Calculations on Zr3NiSi4 (Pm) with PET-OMat-S (machine-learned potential) yield a ΔEf of -0.63 eV atom⁻¹. Calculations on tetragonal WSi2 (I4/mmm) (-3.6% biaxial strain in the (001) plane) with DFT-r2SCAN yield an atomic volume of 12.6 Å³/atom. Measurements on unstrained WSi2 (I4/mmm) find a volume of 13.48 Å³/atom (diffraction). Calculations on LaZnTl (No. 194) with DFT-PBEsol yield an atomic volume of 25.1 Å³/atom. Calculations on gamma-silicon nitride (No. 227) with PBE0 yield a calculated minimum direct energy gap of 5.530 eV. Measurements on it find a band gap of 4.85 eV (powder, soft X-ray emission and absorption).